Simulation summary

| Compound | Space group | System | Functional | Remark | Result | experimental value |
|---|---|---|---|---|---|---|
| HgCdS2 | P4/mmm, No. 123 | - | WC | - | cell volume per atom 20.1 Å^3/atom | - |
| AlFe2B2 | P4/mbm, No. 127 | - | r2SCAN meta-GGA | - | DOS within ~0.2 eV of E_F 0.112 states/eV per atom; spin polarization ratio near the Fermi energy 81.05 %; largest on-site spin moment 1.604 μB | AlFe2B2 (Cmmm): ordered moment = 1.3 μB (for Fe, at 8 K, by neutron diffraction, on a powder) |
| CoTeBr | C2/m, No. 12 | - | r2SCAN+rVV10 | - | cell volume per atom 23.2 Å^3/atom | - |
| Sr5IrSnN2 | P4/mmm | - | r2SCAN meta-GGA | not the ground state | a 5.303 angstrom; cell length c 8.949 angstrom | - |
| Si4C3Ge | Pmc21, No. 26 | (110) surface plane, 8.6 Å thin film | HSE06 hybrid DFT | - | theoretical E_g 1.65 eV | - |
| MgPtPdAl | F-43m | (110) surface, 17.4 Å film | mBEEF | - | DOS within ~0.2 eV of E_F 0.393 states/eV per atom | - |
| PtFeHf2Sb2 | I-42d, No. 122 | - | vdW-DF-cx | - | directional harmonic mean hole mass ⟨1/m_h*⟩⁻¹ 1.212 m_e | - |
| IrZrAs | P31m, No. 157 | Ge-for-As substitution (next to 3 Ir and 6 Zr), on 1 of 9 sublattice sites | MS-B86bl | doubtful: the average over energy may be far from the value at the Fermi level itself, and can even change the other way | DOS within ~0.4 eV of E_F 0.588 states/eV per atom | - |
| HgCd2SSe2 | P3m1, No. 156 | (11-20) surface plane, 6.4 Å thin film | HISS | doubtful: it includes the strain energy of another functional's geometry | γ_surf 0.35 J/m2 | - |
| Rh5ScMg4 | P4/mmm, No. 123 | (110) surface plane, 6.6 Å thin film | HSE06 hybrid DFT | doubtful: it includes the strain energy of another functional's geometry | γ_surf 1.74 J/m2 | - |
| GeSiC3 | Cm | P substituting for C (site 6 of 6), 1 in 18 | SCAN+rVV10 | - | DOS within ~0.4 eV of E_F 0.128 states/eV per atom | - |
| SnLaMg | P63/mmc, No. 194 | In-for-Mg substitution, on 1 of 12 sublattice sites | HSE03 | - | DOS within ~0.4 eV of E_F 0.455 states/eV per atom | - |
| Zn6TiZr5 | Cmmm, No. 65 | - | SevenNet-0 (machine-learned potential) | doubtful: it relaxed to a cell whose proportions differ from the given one's by over 8%; without LO-TO splitting | highest optical phonon frequency at Γ 182 cm^-1 | - |
| Sr5Ta4O15 | P-3m1 | - | r2SCAN meta-GGA | - | theoretical E_g 3.48 eV | band gap = 4.75 eV (hexagonal, powder) |
| AlGa4P4As | I-4m2, No. 119 | neutral native Ga interstitial, 50-atom cell, chemical potentials of the pure elements | MACE-MPA-0 (machine-learned potential) | - | energy of formation 2.15 eV | - |
| LaBiO4 | - | (001) film, about 10 Å thick (on the ordered crystal's own axes), with S for the outermost O | HSE06 hybrid DFT | - | theoretical minimum vertical band gap 1.245 eV | - |
| TaNb2Mo2Si10 | Fmmm | - | r2SCAN meta-GGA | - | DOS within ~0.4 eV of E_F 0.269 states/eV per atom | - |
| PtCo4Rh2 | R3m, No. 160 | - | DFT (PBEsol) | - | DOS within ~0.2 eV of E_F 1.264 states/eV per atom; spin polarization ratio near the Fermi energy -26.41 %; largest on-site spin moment 1.820 μB | - |
| L21 InPd2Ti | - | (110) surface plane, 6.7 Å thin film | r2SCAN meta-GGA | - | workfunction 4.31 eV | - |
| AgAuZrHf | P4mm, No. 99 | (110) surface plane, 12.2 Å thin film | HSEsol | doubtful: it includes the strain energy of another functional's geometry | γ_surf 1.78 J/m2 | - |
| HgCd2Mg2S5 | Cm, No. 8 | (010) surface plane, 8.2 Å thin film | MACE-MPA-0 (machine-learned potential) | - | γ_surf 0.36 J/m2 | - |
| Ba2LaAg6 | - | (10-10) film, about 7 Å thick ({11-20} on the underlying hexagonal axes), with Cd for the outermost Ag | DFT (PBEsol) | doubtful | DOS within ~0.2 eV of E_F 0.945 states/eV per atom | - |
| WMoS3Se | Imm2 | Fe substituting for Mo (site 1 of 2), 1 in 4 | r2SCAN+rVV10 | - | net magnetic moment of the simulation cell (spin only) 2.093 μB; largest on-site spin moment 2.473 μB | - |
| BaCu3O4 | Cmmm | Ti substituting for Cu (site 1 of 2), 1 in 12 | DFT (PBEsol) | doubtful | largest on-site spin moment 0.460 μB | - |
| Ni3Pt2Fe2 | C2/m, No. 12 | (100) surface plane, 8.1 Å thin film | EAM (force field) | - | γ_surf 2.47 J/m2 | - |
| Hf7C2N5 | I4/mmm, No. 139 | Ti-for-Hf substitution (site 3 of 4), 14.3% Ti-doped | optB86b-vdW | - | DOS within ~0.4 eV of E_F 0.270 states/eV per atom | - |
| Ag2Au8Sc | - | (100) film, roughly 14 angstroms thick, using the ordered phase's crystallographic axes, outermost silver atoms replaced by copper | r2SCAN meta-GGA | - | workfunction 4.59 eV | - |
| Au2C3SeS2 | P-1 | - | DFT (PBEsol) | - | E_form 0.17 eV/atom | - |
| Hf3Fe2In | P4/mmm | (110) surface, 12.9 Å film | vdW-DF-cx | - | workfunction 3.87 eV | - |
| CoIrRu2 | P-6m2, No. 187 | - | SevenNet-l3i5 (machine-learned potential) | - | E_form 0.07 eV/atom | - |
| WTiMo2Se8 | Imm2 | neutral Se vacancy (site 4 of 4), 24-atom cell | r2SCAN+rVV10 | - | mean radial shift ⟨Δr⟩ of the defect's first neighbours (negative if inward) 0.218 angstrom; largest host-atom relaxation distance 0.542 angstrom | - |
| In8Ag4Eu | C2/m, No. 12 | neutral vacant In site (site 2 of 4), 26-atom cell, chemical potentials of the pure elements | r2SCAN meta-GGA | doubtful: it includes the strain energy of another functional's geometry | energy of formation 0.26 eV | - |